Crystal	Symmetry	Case	Theory	Result	measured
Al	Fm-3m	-	EAM (force field)	Hill shear modulus 25.66 GPa; VRH Young's modulus 69.08 GPa; elastic tensor component C11 104.6 GPa; elastic tensor component C12 59.97 GPa; elastic tensor component C44 28.16 GPa; Hill-averaged Poisson ratio 0.346	shear modulus 26 GPa (typical value), Young's modulus 68 GPa, C11 108 GPa (fcc, single crystal, 298 K), C12 60.41 GPa (single crystal, 298 K), C44 28.3 GPa (at room temperature, on a single crystal), Poisson's ratio 0.34 (pure, soft)
SrBr2	R-3m	-	PET-OMat-S+D3(BJ) (machine-learned potential)	Hill shear modulus 7.07 GPa; VRH Young's modulus 18.29 GPa; elastic tensor component C11 32.55 GPa; elastic tensor component C12 11.46 GPa; elastic tensor component C13 11.50 GPa; elastic tensor component C33 13.51 GPa	-
TaNb2MoC4	P-1	P-1 site ordering	PET-MAD-S 1.6 (machine-learned potential)	Hill shear modulus 141.9 GPa; VRH Young's modulus 360.6 GPa; maximum zone-centre phonon frequency ω_max of the modelled cell 662.7 cm⁻¹; Hill-averaged Poisson ratio 0.270; longitudinal sound velocity v_l (polycrystalline) 6.858 km/s; S-wave velocity of the polycrystalline material 3.849 km/s	-
Zn2GeTe4	I-42m	-	PET-OMAD-S (machine-learned potential)	Hill shear modulus 18.24 GPa; VRH Young's modulus 45.49 GPa; elastic tensor component C11 44.42 GPa; elastic tensor component C12 15.88 GPa; elastic tensor component C13 25.74 GPa; elastic tensor component C33 50.87 GPa	-
Au2AlGaO4	R-3m	in the Ag2AlGaO4 lattice	MACE-MPA-0+D3(BJ) (machine-learned potential)	Hill shear modulus 61.86 GPa; VRH Young's modulus 164.6 GPa; elastic tensor component C11 249.1 GPa; elastic tensor component C12 105.2 GPa; elastic tensor component C13 93.36 GPa; elastic tensor component C33 401.9 GPa	-
Y2S2Se	Immm	in the Bi2S2Se lattice	DFT-PBEsol	Hill shear modulus 24.32 GPa; VRH Young's modulus 59.42 GPa; Hill-averaged Poisson ratio 0.222; longitudinal sound velocity v_l (polycrystalline) 4.331 km/s; S-wave velocity of the polycrystalline material 2.589 km/s; Debye temperature from elastic constants 276.4 K	-
HfZr3Pb2As2	P3m1	in the HfZr3Sb2As2 lattice	SevenNet-0 (machine-learned potential)	Hill shear modulus 27.14 GPa; VRH Young's modulus 75.44 GPa; elastic tensor component C11 126.1 GPa; elastic tensor component C12 102.0 GPa; elastic tensor component C13 106.4 GPa; elastic tensor component C33 158.4 GPa	-
H2InCl5	P1	-	SevenNet-l3i5+D3(BJ) (machine-learned potential)	Hill shear modulus 3.52 GPa; VRH Young's modulus 8.86 GPa; Hill-averaged Poisson ratio 0.257	-
NaAg2InCl6	R3	-	DFT-r2SCAN	Hill shear modulus 9.40 GPa; VRH Young's modulus 25.82 GPa; elastic tensor component C11 51.57 GPa; elastic tensor component C12 33.00 GPa; elastic tensor component C13 26.48 GPa	-
xenon	P63/mmc	1.5 GPa	rVV10	Hill shear modulus 6.38 GPa; VRH Young's modulus 16.72 GPa; elastic tensor component C11 23.99 GPa; elastic tensor component C12 11.90 GPa; elastic tensor component C13 8.27 GPa	-
Cr6SnP	Pm-3	-	SevenNet-l3i5 (machine-learned potential)	Hill shear modulus 83.02 GPa; VRH Young's modulus 225.8 GPa; elastic tensor component C11 409.4 GPa; elastic tensor component C12 197.1 GPa; elastic tensor component C44 70.38 GPa; Hill-averaged Poisson ratio 0.360	-
beta-BaHfP2O8	-	-	MACE-MPA-0+D3(BJ) (machine-learned potential)	Hill shear modulus 38.76 GPa; VRH Young's modulus 97.83 GPa; elastic tensor component C11 158.2 GPa; elastic tensor component C12 84.18 GPa; elastic tensor component C13 31.88 GPa; elastic tensor component C33 74.40 GPa	-
RuPtNi3Al5	P4mm	-	PET-OMat-S (machine-learned potential)	Hill shear modulus 71.92 GPa; VRH Young's modulus 188.9 GPa; elastic tensor component C11 215.6 GPa; elastic tensor component C12 141.1 GPa; elastic tensor component C13 142.8 GPa; elastic tensor component C33 237.7 GPa	-
Ag8Ga	I4/mmm	-	MACE-MPA-0 (machine-learned potential)	Hill shear modulus 21.84 GPa; VRH Young's modulus 59.84 GPa; elastic tensor component C11 116.0 GPa; elastic tensor component C12 44.03 GPa; elastic tensor component C13 69.46 GPa; elastic tensor component C33 91.89 GPa	-
Co2Pd3Ni	C2/m	-	EAM (force field)	Hill shear modulus 58.57 GPa; VRH Young's modulus 158.5 GPa; Hill-averaged Poisson ratio 0.353; longitudinal sound velocity v_l (polycrystalline) 4.974 km/s; S-wave velocity of the polycrystalline material 2.370 km/s; Debye temperature from elastic constants 336.2 K	-
Co6PtPd	Cm	-	EAM (force field)	Hill shear modulus 57.38 GPa; VRH Young's modulus 156.4 GPa; Hill-averaged Poisson ratio 0.362; longitudinal sound velocity v_l (polycrystalline) 4.855 km/s; S-wave velocity of the polycrystalline material 2.256 km/s; Debye temperature from elastic constants 329.8 K	-
ZrPt5Ag2	I4/mmm	-	EAM (force field)	Hill shear modulus 28.51 GPa; VRH Young's modulus 80.68 GPa; elastic tensor component C11 184.3 GPa; elastic tensor component C12 150.3 GPa; elastic tensor component C13 145.6 GPa; elastic tensor component C33 170.3 GPa	-
TiTaNb	P3m1	-	MACE-MPA-0 (machine-learned potential)	Hill shear modulus 29.91 GPa; VRH Young's modulus 84.02 GPa; elastic tensor component C11 189.1 GPa; elastic tensor component C12 133.6 GPa; elastic tensor component C13 120.8 GPa; elastic tensor component C33 191.2 GPa	-
Ca3Ta2O3Se4	P63	-	SevenNet-l3i5 (machine-learned potential)	Hill shear modulus 17.31 GPa; VRH Young's modulus 46.48 GPa; elastic tensor component C11 69.34 GPa; elastic tensor component C12 39.15 GPa; elastic tensor component C13 37.21 GPa; elastic tensor component C33 78.38 GPa	-
Al4NP2As	Pm	-	GFN1-xTB (tight binding)	Hill shear modulus 34.20 GPa; VRH Young's modulus 88.46 GPa; Hill-averaged Poisson ratio 0.293; H_V (empirical estimate) 5.165 GPa; longitudinal sound velocity v_l (polycrystalline) 6.434 km/s; S-wave velocity of the polycrystalline material 3.481 km/s	-
hafnium silicate	Cmmm	-	DFT-PBEsol	Hill shear modulus 138.1 GPa; VRH Young's modulus 351.7 GPa; Hill-averaged Poisson ratio 0.274; longitudinal sound velocity v_l (polycrystalline) 7.731 km/s; S-wave velocity of the polycrystalline material 4.315 km/s	HfSiO4 (I41/amd): Young's modulus 297 GPa (powder, nanoindentation)
HfCuGa2	Cmcm	-	SevenNet-0 (machine-learned potential)	Hill shear modulus 26.86 GPa; VRH Young's modulus 74.98 GPa; Hill-averaged Poisson ratio 0.396; longitudinal sound velocity v_l (polycrystalline) 3.954 km/s; S-wave velocity of the polycrystalline material 1.643 km/s; Debye temperature from elastic constants 220.0 K	-
In3Ga4SbAs6	R3m	-	PET-OMat-S (machine-learned potential)	Hill shear modulus 28.14 GPa; VRH Young's modulus 71.24 GPa; elastic tensor component C11 92.29 GPa; elastic tensor component C12 31.63 GPa; elastic tensor component C13 26.34 GPa; elastic tensor component C33 103.1 GPa	-
C4H12F2CuN20	P4nc	-	r2SCAN+D3(BJ)	Hill shear modulus 17.01 GPa; VRH Young's modulus 42.60 GPa; elastic tensor component C11 65.93 GPa; elastic tensor component C12 37.92 GPa; elastic tensor component C13 16.04 GPa; elastic tensor component C33 26.66 GPa	-